Simulation summary

ordered Sb2Se0.5Te2.5 [R-3m] was studied in PBE+D3(BJ) (remark: without LO-TO splitting), where its ω_max(Γ) equals 177 cm^-1.
ZrTaC2 [P4/mmm] was studied in PBE, where its volume equals 12.0 Å³ per atom.
fcc platinum was studied in CHGNet 0.3.0 (machine-learned potential), where its G_VRH equals 27.42 GPa, its modulus of elasticity (Hill average) equals 79.19 GPa, its elastic modulus C11 equals 256.4 GPa, its elastic modulus C12 equals 226.6 GPa, its elastic modulus C44 equals 41.24 GPa and its Poisson's ratio ν_H in the Hill approximation equals 0.444. In experiments on it, the shear modulus is 60.4 GPa (polycrystal), the Young's modulus is 170 GPa (fcc), the C11 is 346.7 GPa (cubic, single crystal), the C12 is 251 GPa (fcc), the C44 is 77 GPa (fcc) and the Poisson's ratio is 0.38 (fcc, commercial purity).
SnSiO4 [C2] (+1% biaxial strain in the (010) plane) was studied in LDA, where its E_strained − E_unstrained equals -0.018 meV/atom and its average of the two in-plane principal stresses (tension taken as positive) equals 0.231 GPa.
Within PBE, PbSnHfTiO6 [F-43m] (remark: doubtful) is found to have a conduction-band effective mass of 0.26 m₀.
ordered Mg0.75Zn0.25Se [Cmmm] was studied in r2SCAN+rVV10, where its volume equals 19.8 Å³ per atom.
Within PBE, MnNi4 [I4/mmm] is found to have a volume of 11.4 Å³ per atom.
Within B3LYP, LaH3O3 [P63] (on the lattice of YH3O3) is found to have a computed smallest valence-to-conduction band gap at the same k-point of 7.093 eV.
tetragonal potassium metaniobate was studied in PBE (remark: without LO-TO splitting), where its ω_max(Γ) equals 639 cm^-1. In the lab, KNbO3 (orthorhombic perovskite, Amm2) shows a highest zone-centre phonon of 600 cm⁻¹ (ceramic, 300 K, Raman).
Within PBEsol, perovskite calcium titanium trioxide [Pnma] is found to have a conduction-band effective mass of 0.72 m₀.
Within r²SCAN, LiLaCdP2 [Pmmm] (remark: doubtful) is found to have a density of electronic states g(E) within roughly 0.2 eV on either side of the Fermi level of 0.199 states/eV per atom.
wurtzite gallium monoarsenide was studied in r²SCAN (remark: without LO-TO splitting), where its ω_max(Γ) equals 265 cm^-1. As measured, GaAs (P63mc) has a highest zone-centre phonon of 267 cm⁻¹ (nanostructure, Raman scattering at room temperature).
A sheet of Ge2PBr was studied in PBE, where its conduction-band effective mass equals 0.18 m₀.
Within PET-OMat-S (machine-learned potential), ThCu4Al8 [I4/mmm] is found to have a K_0 of 101 GPa.
Within LDA, FeC2N2S2 [C2/m] is found to have a magnetization M of 0.00 μB/atom.
ordered SnGe0.5Si1.5N4 [Pm] (-2.4% uniaxial strain along [001]) was studied in SevenNet-0 (machine-learned potential), where its volume equals 12.9 Å³ per atom.
Within PBE+U, RbCoAlF6 [Imma] is found to have a formation energy of -3.25 eV per atom.
Within r²SCAN, Ba2F2ClI [P4mm] (+1% uniaxial strain along [110]) is found to have a computed smallest valence-to-conduction band gap at the same k-point of 5.008 eV.
Ca2CuO2Cl2 [I4/mmm] (+3.6% shear strain between [110] and [001]) was studied in PBE+D3(BJ), where its density of electronic states g(E) within roughly 0.2 eV on either side of the Fermi level equals 0.126 states/eV per atom, its E_strained − E_unstrained equals 1.745 meV/atom and its shear stress τ equals 0.976 GPa.
klockmannite CuSe [P63/mmc] was studied in TPSS (remark: doubtful: it includes the strain energy of another functional's geometry), where its formation energy equals -0.03 eV per atom. As measured, it has a formation enthalpy of -39.6 kJ/mol (at 298 K, by calorimetry).
ThCr2Si2-type BaRh2As2 [I4/mmm] (+2% uniaxial strain along [100]) was studied in r²SCAN, where its cell parameter along the c axis equals 12.92 Å, its ρ equals 7.593 g/cm³, its nearest-neighbor distance averaged over all atoms equals 2.640 Å, its minimum distance from As to its nearest neighbors equals 2.440 Å, its maximum distance from As to its first-shell neighbors equals 2.464 Å and its mean lateral strain ε_lat equals -0.628 %. When unstrained BaRh2As2 (tetragonal ThCr2Si2 type, I4/mmm) is measured, a = 4.053, c = 12.77 Å (single crystal X-ray diffraction).
Within r²SCAN, AuO2 [I41/amd] is found to have a volume of 13.7 Å³ per atom.
NbRu2Al [P4/mmm] was studied in PET-OMAD-S (machine-learned potential), where its G_VRH equals 115.6 GPa, its modulus of elasticity (Hill average) equals 295.7 GPa, its elastic modulus C11 equals 374.4 GPa, its elastic modulus C12 equals 159.4 GPa, its elastic modulus C13 equals 134.3 GPa and its elastic modulus C33 equals 396.9 GPa.
Within EAM (force field), WFe2 [P63/mmc] is found to have a volume of 12.8 Å³ per atom.